[r2SCAN+rVV10] Rb3Bi2Br9 (space group No. 164): atomic volume = 36.9 Å3/atom
[r2SCAN+rVV10] SnI2F2 (space group No. 13): atomic volume = 31.7 Å3/atom
[PBE] Cs2TaTe3 (space group No. 44): atomic volume = 41.4 Å3/atom
[r2SCAN] V3CAs (space group No. 62): atomic volume = 12.1 Å3/atom; vs measured: V3CAs (Cmcm): volume 12.21 Å³/atom (diffraction)
[r2SCAN] Al2MoO6 (space group No. 136): atomic volume = 9.6 Å3/atom
[optB86b-vdW] OH2BrCl3 (space group No. 8): atomic volume = 20.1 Å3/atom
[r2SCAN+U] Ag2TiF8 (space group No. 2): atomic volume = 17.4 Å3/atom
[r2SCAN] Be3B2O6 (space group No. 146): atomic volume = 7.1 Å3/atom